| Compound | Symmetry | Case | measured | Functional | Remark | Result |
|---|---|---|---|---|---|---|
| Ru₄Au₅ intermetallic | I4/mmm | - | - | r2SCAN | - | volumetric mass density 16.23 g/cm3; average distance from each atom to its closest neighbor 2.645 angstrom; unit-cell edge length a 8.566 angstrom; unit-cell edge length c 3.875 angstrom; mean distance d_avg of the 12 nearest atoms from the Au site 2.859 angstrom |
| Pb₃Hg₂S₃Te₂ | I4̄m2 | - | - | PBEsol | doubtful | effective mass of electrons 0.45 mₑ |
| Mn₂Rh₅Cu intermetallic | I4/mmm | - | - | r2SCAN-L | not the ground state | magnetic moment per atom 0.00 μ_B/atom |
| Sn₇S₆Se | R3̄ | biaxially strained by +2.25% in the (112̄0) plane, cell otherwise fixed | - | HSE03 | - | calculated band gap 0.00 eV |
| Ti₃Pt₂NiSi₃ (titanium platinum nickel silicide) | P3m1 | -2% uniaxial deformation along [112̄0] | - | LDA | - | calculated minimum direct energy gap 1.222 eV |
| TaNiGa intermetallic | Cmcm | -1% (010) biaxial strain | - | r2SCAN | - | calculated band gap 0.00 eV |
| C₅H₉I₄Hg₂NO₂ | P1 | - | - | SevenNet-0+D3(BJ) (machine-learned potential) | - | average volume per atom 16.8 Å³ per atom |
| Co₄SiGe | Pmc2₁ | - | - | HSE06 | doubtful: the cell isn't fully relaxed | formation energy -0.16 eV/atom |
| LaCuS₃ (lanthanum copper sulfide) | R3̄c | - | - | MACE-MPA-0 (machine-learned potential) | - | average volume per atom 19.6 Å³ per atom |
| InB5P3As3 | Cm | +3% shear strain between [100] and [010] | - | r2SCAN | - | density of states within about 0.4 eV of the Fermi energy 0.111 states/eV per atom; strain energy 3.613 meV per atom; τ 2.636 GPa |
| MnTe₅F | P1̄ | - | - | rev-vdW-DF2 | - | volumetric mass density 6.217 g/cm3; average distance from each atom to its closest neighbor 2.648 angstrom; unit-cell edge length a 4.213 angstrom; cell length b 5.762 angstrom; unit-cell edge length c 8.002 angstrom; average distance from the Te site to its first coordination shell 2.898 angstrom |
| VRu₂MoN₄ (vanadium ruthenium molybdenum nitride) | P3m1 | - | - | r2SCAN | - | average volume per atom 9.8 Å³ per atom |
| ScGaAl2N4 | Cm | - | - | r2SCAN | - | effective mass of electrons 0.30 mₑ |
| AlSiO₃ | P3̄1m | - | - | PBEsol | - | lowest zone-center optical phonon frequency (negative if imaginary) 265.2 cm^-1; mean electronic dielectric constant ε∞ 3.154; n∞ (orientational average) 1.776; double refraction (ne − no) 0.024 |
| C4HN5 | P21/c | - | - | evGW0@r2SCAN | - | calculated band gap 7.20 eV |
| MgCu₂F₈ (magnesium copper fluoride) | I422 | - | - | HSE06 | - | calculated minimum direct energy gap 3.555 eV; median ħω of optical transitions 6.395 eV |
| Ti₂WMoC₄ (titanium tungsten molybdenum carbide) | C2/m | - | - | PBEsol | - | average volume per atom 10.0 Å³ per atom |
| Na₂TaNbO₆ (sodium tantalum niobium oxide) | R3 | - | - | PBEsol | doubtful | hole effective mass mh* harmonically averaged over directions 4.197 mₑ |
| IrAu₇ intermetallic | Fm3̄m | - | - | PBEsol | - | formation energy 0.16 eV/atom |
| In₄SnC₂S | P6̄m2 | - | - | WC | - | density of states within about 0.2 eV of the Fermi energy 0.250 states/eV per atom |
| Ge₈Bi₂AsP₃ | Pm | constrained to the Sn₈Bi₂AsP₃ lattice | - | LDA | - | density of states within about 0.4 eV of the Fermi energy 0.320 states/eV per atom |
| Y₂C electride | - | - | - | HSE06 | - | density of states within about 0.2 eV of the Fermi energy 0.463 states/eV per atom; average Fermi velocity 3.972 10⁵ m/s |
| pyrite-type IrO₂ | - | - | IrO2 (P42/mnm): volume 10.68 Å³/atom (diffraction) | PBEsol | - | average volume per atom 9.6 Å³ per atom |
| H₄SnNCl₃ | R3 | - | - | r2SCAN | - | average volume per atom 20.0 Å³ per atom |
| MnBi2FeO6 | R-3 | - | - | MACE-MPA-0 (machine-learned potential) | - | C44 43.96 GPa; isotropic Poisson ratio (VRH) 0.310; longitudinal sound speed in the polycrystalline material 4.485 km/s; speed of sound (shear waves, polycrystal) 2.352 km/s; ΘD (elastic) 336.8 K |
| AgCuBr₆ (silver copper bromide) | R3̄ | - | - | PBEsol | - | formation energy -0.23 eV/atom |
| Cs₂SiH₆ | Fm3̄m | ε = +2% along [001], all other strain components zero | - | r2SCAN | - | effective mass of electrons 0.44 mₑ |
| Sn3Ge2Si7 | P3m1 | -2% biaxial strain in the (11-20) plane | - | r2SCAN+SOC | doubtful: the gap is so narrow that the bands may be crossed or inverted | calculated minimum direct energy gap 0.189 eV |
| elpasolite Cs₂LiLaI₆ | - | - | - | r2SCAN | doubtful | hole effective mass mh* harmonically averaged over directions 1.033 mₑ |
| C₁₄H₁₀B₂Cl₄O₄ | P1̄ | - | - | LDA | doubtful: it includes the strain energy of another functional's geometry | formation energy -0.52 eV/atom |
| CsCrSO6 | P312 | spins up-up-down | - | M11 | - | calculated band gap 7.64 eV |
| Pd₆SbTe₂ | I4mm | +0.5% (001) biaxial strain | - | r2SCAN | - | average volume per atom 19.3 Å³ per atom |